r2SCAN predicts that TiAlO3 (R-3) has an average volume per atom of 10 Å³/atom.
MACE-MPA-0 (machine-learned potential) predicts that Sr3ZnGa3Si2 (P-62m) has an E_f of -0.3 eV/atom.
r2SCAN gives ordered Ge0.75Si0.25C (Pm) an average volume per atom of 12 Å³/atom.
OFR2 predicts that AuSiAs (R3m) has an E_f of -0.1 eV/atom.
r2SCAN gives CsTiO6Br (P312) a theoretical density of 3.989 g/cm³, a nearest-neighbor distance averaged over all atoms of 1.950 Å, a lattice parameter along the a axis of 5.036 Å, a lattice parameter c of 6.758 Å and an average distance from the Br site to its 6 nearest neighbors of 1.792 Å.
M06-SX gives Li2PbGeSeS3 (Cm) (remark: doubtful: it includes the strain energy of another functional's geometry) a formation energy referenced to the I-42m phases of Li2PbGeSe4 and Li2PbGeS4 of 2.847 meV/atom.
PET-OMat-S (machine-learned potential) gives Ta2NbC3 (P4/nmm) a frequency of the lowest Γ-point optical mode (negative values denote imaginary frequencies) of 75.89 cm⁻¹.
MACE-MPA-0 (machine-learned potential) predicts that L12 HfPt3 (remark: without LO-TO splitting) has a highest Γ-point phonon frequency of 167 cm⁻¹.
PBEsol gives Ag2ZnSnSTe3 (Cm) a frequency of the lowest Γ-point optical mode (negative values denote imaginary frequencies) of 32.25 cm⁻¹.
PBEsol predicts that Ba2HgGe (Fm-3m) (remark: without LO-TO splitting) has a highest Γ-point phonon frequency of 100 cm⁻¹.
r2SCAN gives AcCuF6 (C2/m) (under 2.5 GPa) a net magnetization of 0.0 μB/atom.
SCAN predicts that Ru3Pt2Ni (P4/mmm) has an average DOS within approximately ±0.2 eV of the Fermi level of 1.133 states/eV per atom.
PET-OMAD-S (machine-learned potential) predicts that CsKCd2As2 (C2/m) has a maximum zone-centre vibrational frequency of the computational cell of 198.4 cm⁻¹.
HSEsol predicts that InAlPSb (P2221) has a calculated band gap E_g of 0.8 eV.
LDA gives BaAu2SiSe4 (I222) (remark: doubtful: it includes the strain energy of another functional's geometry) an E_f of -0.7 eV/atom.
PBEsol gives ordered Mg3Ga0.5Al0.5 (Amm2) (remark: doubtful) an average DOS within approximately ±0.2 eV of the Fermi level of 0.459 states/eV per atom.
PBEsol predicts that Sc3Cu2Zn (P4/mmm) (+1% strain along [110], no Poisson relaxation) has a frequency of the lowest Γ-point optical mode (negative values denote imaginary frequencies) of 100.4 cm⁻¹.
GFN1-xTB (tight binding) predicts that B4P2AsSb (P3m1) has an average volume per atom of 13 Å³/atom.
MACE-MPA-0 (machine-learned potential) predicts that TiCoAl (I4mm) has an elastic tensor component C44 of 63.48 GPa, a VRH Poisson's ratio of 0.327, an aggregate compressional wave velocity V_P of 6.208 km s⁻¹, a polycrystalline transverse sound velocity of 3.145 km s⁻¹ and a Debye temperature Θ_D from the average sound velocity of 436.7 K.
r2SCAN gives BaPdBiO6 (P312) a frequency of the lowest Γ-point optical mode (negative values denote imaginary frequencies) of 88.51 cm⁻¹.
PET-OMat-S (machine-learned potential) gives Cu6In2N (Fm-3m) an aggregate compressional wave velocity V_P of 4.119 km s⁻¹, a polycrystalline transverse sound velocity of 1.726 km s⁻¹ and a Debye temperature Θ_D from the average sound velocity of 243.7 K.
LDA predicts that ZrIr2Pt (P4/mmm) has an average volume per atom of 15 Å³/atom.
HSEsol predicts that La2O2Se (P-3m1) (under 2 GPa) has an average volume per atom of 20 Å³/atom. Experiment gives La2O2Se (P-3m1) at ambient pressure a volume of 20.44 Å³/atom (diffraction).
r2SCAN+D3(BJ) predicts that Cs5Rb3Te4 (Pm) (remark: doubtful: it includes the strain energy of another functional's geometry) has an E_f of -1.2 eV/atom.